Experimentally, Mn3Si2Te6 (P-31c) at ambient pressure has an ordered moment of 4.2 μB (single crystal, for Mn, 4 K, single-crystal neutron diffraction). According to r2SCAN, Mn3Si2Te6 (space group P-31c) (at 1.5 GPa) (remark: not the ground state) has a density of states within about 0.4 eV of the Fermi level of 0.337 states/eV per atom, a spin polarisation near the Fermi level of 15.52 % and a largest spin moment on one atom of 4.211 μB.
According to GAM, Nb$_2$VCr$_2$N$_5$ (space group No. 2) (C2/m ordered phase) has a density of states within about 0.4 eV of the Fermi level of 0.480 states/eV per atom, a spin polarisation near the Fermi level of 47.24 % and a largest spin moment on one atom of 2.900 μB.
At the r2SCAN level, Co$_6$TiGe$_5$ (space group No. 65) shows a density of states within about 0.4 eV of the Fermi level of 0.318 states/eV per atom, a spin polarisation near the Fermi level of 42.60 % and a largest spin moment on one atom of 1.110 μB.
At the PBEsol level, AlIrO$_4$ (space group No. 65) shows a density of states within about 0.4 eV of the Fermi level of 0.449 states/eV per atom and an energy relative to the I41md order of 52.80 meV/atom.